Simulation summary

At the r2SCAN+rVV10 level, 2H-S2V shows a V/N of 17.7 A^3/atom.
According to DFT (r2SCAN), hexagonal Pd2Ge in P-62m has a V/N of 15.1 A^3/atom.
At the r2SCAN+rVV10 level, Cu2Se3 in #43 shows a V/N of 20.3 A^3/atom.
At the DFT (PBEsol) level, KCa3N12 in P6/mmm shows a V/N of 13.1 A^3/atom.
At the DFT (r2SCAN) level, B6O12W in #148 shows a V/N of 11.1 A^3/atom.
At the r2SCAN+U level, BaMoO4 in Pnma shows a V/N of 17.1 A^3/atom. Experiment gives BaMoO4 (I41/a) a volume of 16.67 Å³/atom (298 K, diffraction).
According to DFT (r2SCAN), ε-Ag3Sn in Pmmn has a V/N of 18.8 A^3/atom. Experimentally, it has a volume of 18.49 Å³/atom (diffraction).
At the r2SCAN+rVV10 level, BrCl3CuPd in #55 shows a V/N of 23.2 A^3/atom.